With HSE12s, we obtain for Mg3TaN3 (Cmcm, #63) a calculated smallest direct gap of 0.167 eV.
With PET-OMAD-S (machine-learned potential), we obtain for Mg3NSb (Pm-3m, #221) a volume of 16.3 Å³/atom.
With PBEsol, we obtain for YNi3Zn2 (Cmmm) (remark: without LO-TO splitting) a top optical phonon of 310 cm-1.
With mBEEF, we obtain for Na2In3BrCl4 (C2/m, #12) (remark: doubtful: it includes the strain energy of another functional's geometry) an energy of mixing from Na2In3Br5 and Na2In3Cl5 in the C2/m structure of -4.817 meV/atom.
With HSE06, we obtain for wurtzite-derived Mg2SbN3 (-2.4% uniaxial strain along [001]) a calculated band gap of 2.68 eV.
Calculations on MgIn2P2 (R-3m, #166) with PET-OMat-S (machine-learned potential) yield an energy of formation of -0.28 eV/atom.
Calculations on AgScSe2 (R-3m, #166) with HSE06 yield a lattice constant a of 3.967 Å, a lattice constant c of 23.51 Å, a density of 4.833 g/cm³, a mean distance to the nearest neighbour of 2.532 Å and a mean distance from Sc to its 6 nearest neighbours of 2.708 Å. Experiment gives AgScSe2 (orthorhombic, AgErSe2 type, P212121) a density of 5.33 g/cm³ (X-ray density).
Calculations on Cu2ZnIn2Se3S2 (Cm, #8) with r²SCAN yield a density of 5.264 g/cm³, a mean distance to the nearest neighbour of 2.381 Å, a lattice constant a of 20.85 Å, a lattice constant b of 4.027 Å, a lattice constant c of 5.643 Å and a β of the conventional cell of 105.7 °.
Calculations on KRb3Sr4Bi3As (I4mm, #107) with r2SCAN+SOC yield a volume of 45.6 Å³/atom.
With PBEsol+SOC, we obtain for WVS3Se (P3m1, #156) a density of states within about 0.2 eV of the Fermi level of 0.375 states/eV per atom, a largest spin moment on one atom of 0.663 μB and a largest orbital moment on one atom, in size of 0.003 μB.
Calculations on ZrZnCuIn (F-43m, #216) with PET-MAD-S 1.6 (machine-learned potential) yield a longitudinal speed of sound in a polycrystal of 4.105 km/s, a transverse speed of sound in a polycrystal of 1.915 km/s and an elastic Debye temperature of 249.7 K.
Calculations on Sr2LuFeO6 (Fm-3m, #225) with PBEsol (remark: not the ground state; without LO-TO splitting) yield a top optical phonon of 775 cm-1.
Calculations on BaSrGe (F-43m, #216) (on the lattice of BaSrSi) with AM05 (remark: doubtful: the gap is so narrow that the bands may be crossed or inverted) yield a calculated band gap of 0.09 eV.
With DSH, we obtain for BaAg2S2 (I4/mmm, #139) a calculated band gap of 2.13 eV.
Calculations on YCd2AsO6 (R3, #146) with PBEsol yield a calculated smallest direct gap of 1.889 eV.
With MACE-MPA-0 (machine-learned potential), we obtain for SnZnS2 (R-3m, #166) an elastic constant C44 of 28.75 GPa, a Poisson's ratio (Hill average) of 0.414, a longitudinal speed of sound in a polycrystal of 4.131 km/s, a transverse speed of sound in a polycrystal of 1.586 km/s and an elastic Debye temperature of 195.5 K.
Calculations on HfTiMoAu (P4mm, #99) with WC yield a mean Fermi velocity of 3.811 10⁵ m/s.
With LDA, we obtain for Rb2ZnGeSe4 (I-42m, #121) an energy of formation of -0.81 eV/atom.
With revPBE0+SOC, we obtain for CdZnSi2SbP3 (P1, #1) (at 8 GPa) a calculated smallest direct gap of 2.083 eV.
With r²SCAN, we obtain for SnIn2S2Te2 (R3m) (remark: doubtful: it includes the strain energy of another functional's geometry) an energy of formation of -0.45 eV/atom.
With PBEsol, we obtain for infinite-layer SrCuO2 (P4/mmm, #123) (+1.6% biaxial strain in the (001) plane, other dimensions held) a lowest optical phonon at the zone centre (negative if imaginary) of 139.7 cm⁻¹.
With PBEsol, we obtain for CdPb3Sn2Se6 (Pm) (at 3 GPa) a volume of 25.4 Å³/atom.
Calculations on Zr6PtSb2 (P-62m, #189) (+3.6% biaxial strain in the (11-20) plane) with r²SCAN yield a density of states within about 0.2 eV of the Fermi level of 0.719 states/eV per atom, an energy relative to the unstrained cell of 33.85 meV/atom and a mean in-plane stress, positive in tension of 6.413 GPa.
Calculations on baddeleyite-type hafnia with PET-OMAD-S+D3(BJ) (machine-learned potential) yield a volume of 11.1 Å³/atom. As measured, it has a volume of 11.53 Å³/atom (diffraction).